* cubic strontium hafnate in Pm-3m: WC formation energy from the elements -3.5 eV/atom [experiment: SrHfO3 (monoclinic): formation enthalpy = -3.6972 eV/atom (298 K)]
* CrFeCo4Ge2 in R-3m, biaxially strained by +2% in the (0001) plane, cell otherwise fixed: PBEsol (remark: doubtful) strain energy 13.74 meV per atom
* germanium selenide in Cmcm: LDA volume per atom 21 Å3/atom [experiment: GeSe (Pnma): volume = 22.57 Å³/atom (diffraction)]
* HfTiSi2O8 in Immm: LAK reciprocal of the direction-averaged inverse hole effective mass 1.764 m₀
* Ba2PbTi3O9 in P4/mmm, at 5 GPa: LAK computed lowest direct band-gap energy E_dir 2.535 eV
* PbSnTe2 in P4/mmm: PW91 shear modulus (VRH average) 26.17 GPa, polycrystalline Young's modulus (Hill) 64.71 GPa, single-crystal elastic constant C11 74.34 GPa, single-crystal elastic constant C12 43.47 GPa, single-crystal elastic constant C13 4.92 GPa, single-crystal elastic constant C33 113.1 GPa
* Hf2Si3C5 in R3m: r2SCAN average DOS within approximately ±0.2 eV of the Fermi level 0.242 states/eV per atom
* OsIrS4 in P2/m: rVV10 lowest zone-center optical phonon frequency (negative if imaginary) -136.3 cm^-1
* Nb3CN2 in P-6m2, -3% (0001) biaxial strain: PET-OMat-S (machine-learned potential) strain energy 41.91 meV per atom, average in-plane stress (σxx + σyy)/2 (tensile > 0) -20.84 GPa
* TaSbS5 in Pm: PBE formation energy from the elements -0.4 eV/atom
* ordered Ge0.5Sn0.5SSe, atomically thin sheet, ε_biax = +2.4% in plane: PBE+D3(BJ) valence band maximum below the vacuum level 6.0 eV
* BiSbSe3, atomically thin sheet: PBEsol valence band maximum below the vacuum level 5.6 eV
* Zn5Ge in R32: PBE volume per atom 17 Å3/atom
* body-centered cubic gold: PBE Fermi velocity averaged over the Fermi surface 13.73 10⁵ m/s, single-crystal elastic constant C11 130.1 GPa, single-crystal elastic constant C12 139.4 GPa, single-crystal elastic constant C44 53.81 GPa
* titanium dioxide in P42/nmc: PBEsol (remark: doubtful: the cell is unstable against strain in DFT) single-crystal elastic constant C11 300.0 GPa, single-crystal elastic constant C12 331.8 GPa, single-crystal elastic constant C13 67.77 GPa, single-crystal elastic constant C33 193.5 GPa, single-crystal elastic constant C44 -152.1 GPa
* Zr3SiO8 in C2/m: GW (G₀W₀@PBE) computed lowest direct band-gap energy E_dir 4.061 eV
* ordered Sc0.5In0.5N in R-3m: PBEsol single-crystal elastic constant C13 102.3 GPa, single-crystal elastic constant C33 358.9 GPa, single-crystal elastic constant C44 85.90 GPa
* PbTiO2Se in P4/mmm, using the PbTiO2S cell parameters: PBE mean nearest-neighbor separation 2.250 Å, average Se-site bond length (6 nearest neighbors) 2.702 Å
* scandium nitride in P63/mmc, NiAs-type input structure: PBEsol volume per atom 12 Å3/atom [experiment: ScN (Fm-3m): volume = 10.94 Å³/atom (diffraction)]
* InGaScAlO6 in Cm, -1.5% biaxial strain in the (001) plane: PBE volume per atom 12 Å3/atom
* Pb2SnCd2S5 in R3m: LDA me* 0.20 m₀
* Al4B4N7P in Pmm2: r²SCAN+D3(BJ) crystallographic density Dx 2.392 g/cm^3, mean nearest-neighbor separation 1.600 Å, lattice constant a 2.870 Å, b lattice parameter 13.25 Å, unit cell dimension c 5.115 Å, average P-site bond length (3 nearest neighbors) 1.840 Å
* tetragonal perovskite SRO in I4/mcm: MACE-MPA-0 (machine-learned potential) volume per atom 13 Å3/atom [experiment: SrRuO3 (Pnma): volume = 12.08 Å³/atom (diffraction)]
* ordered Sn0.5Ge0.25Si0.25O2 in P2/m: MACE-MPA-0 (machine-learned potential) bulk modulus K 204 GPa